Calculated properties

According to PBE, Cu2SiO3 (Cmc2_1, #36) has a calculated smallest direct gap of 1.397 eV. At the PET-OMAD-S (machine-learned potential) level, SrCu2Se2 (I4/mmm, #139) shows a shear modulus (Hill average) of 24.22 GPa, a Young's modulus (Hill average) of 64.33 GPa, an elastic constant C11 of 117.0 GPa, an elastic constant C12 of 19.45 GPa, an elastic constant C13 of 44.66 GPa and an elastic constant C33 of 111.9 GPa. At the PET-OMAD-S (machine-learned potential) level, Ca2ZnN2 (I4/mmm, #139) shows a shear modulus (Hill average) of 43.86 GPa, a Young's modulus (Hill average) of 111.9 GPa, a Poisson's ratio (Hill average) of 0.276, a longitudinal speed of sound in a polycrystal of 6.195 km/s, a transverse speed of sound in a polycrystal of 3.448 km/s and an elastic Debye temperature of 457.3 K. According to PBEsol, D019 Ti3Ga has an elastic constant C44 of 59.63 GPa, a highest zone-centre vibration of the computed cell of 289.9 cm⁻¹, a Poisson's ratio (Hill average) of 0.310, a longitudinal speed of sound in a polycrystal of 5.969 km/s, a transverse speed of sound in a polycrystal of 3.133 km/s and an elastic Debye temperature of 416.8 K. Measurements on it find a Debye temperature of 430 K (polycrystal, calorimetric, specific heat).